compound	symmetry	case	measured	method	remark	enthalpy of formation [eV/atom]
lead zirconium titanium oxide Pb₃ZrTi₂O₉	P4/mmm	-	-	SevenNet-l3i5 (machine-learned potential)	-	-2.30
Hf2ZrTiO8	I-4	-	-	r2SCAN	doubtful: it includes the strain energy of another functional's geometry	-3.71
ordered Ge₁.₅Si₁.₅N₄	Pm	-	-	PBE	doubtful: it includes the strain energy of another functional's geometry	-0.56
Li₃In₂Bi₂ intermetallic	C2/m	-	-	PET-MAD-S 1.6 (machine-learned potential)	-	-0.22
ordered Mg₀.₂₅Cd₀.₇₅O	P3m1	-	-	PBEsol	-	-1.41
Ba₂PSbS₆	Fm-3m	-	-	PET-OMAD-S (machine-learned potential)	-	-0.93
lead germanide PbGe₁₁	P3m1	-	-	r2SCAN	doubtful: it includes the strain energy of another functional's geometry	0.10
AlTaO4	Cmc21	-	-	MACE-MPA-0 (machine-learned potential)	-	-2.88
ordered Ca₀.₇₅Sr₀.₂₅	Pm-3m	-	-	optB88-vdW	-	0.02
strontium lanthanum copper oxide SrLaCuO₄	I4mm	-	-	r2SCAN	-	-2.48
AgBr	-	sheet	-	PET-OMat-S (machine-learned potential)	-	-0.43
NaPb intermetallic	Pm-3m	-	NaPb (I41/acd): formation enthalpy = -11 kcal/mol (298 K)	optB88-vdW	-	-0.18
Au₃In₃N₂Bi₂	P4mm	-	-	PET-MAD-S 1.6 (machine-learned potential)	-	0.48
Na₂Zn₂CSe	P4mm	-	-	r2SCAN	doubtful: it includes the strain energy of another functional's geometry	-0.13
PbSi4Ge5	Imm2	-	-	SevenNet-0 (machine-learned potential)	-	0.10
Hf₂Pt₂S₇Se	Cm	-	-	rSCAN	doubtful: it includes the strain energy of another functional's geometry	-1.03
beta-Si₃N₄	-	starting from the P63/m structure	formation enthalpy = -828 kJ/mol (powder, 298.15 K, fluorine combustion calorimetry)	PBEsol	-	-1.22
W2MoCrN4	P3m1	-	-	PET-OMat-S (machine-learned potential)	-	-0.41
Ge₂VSbS₅	P3m1	-	-	SevenNet-0 (machine-learned potential)	doubtful: it includes the strain energy of another functional's geometry	-0.30
Hf3Nb2	P3m1	-	-	PBEsol	-	0.20
AgCuTa2S6	Cmmm	-	-	r2SCAN	-	-0.51
beta1-PdZn	-	-	-	r2SCAN	doubtful: it includes the strain energy of another functional's geometry	-0.58
VZrCN	P4/mmm	-	-	LDA	doubtful: it includes the strain energy of another functional's geometry	-1.01
Y₂Si₃N₄O₃	P-42₁m	-	-	PBE	-	-2.06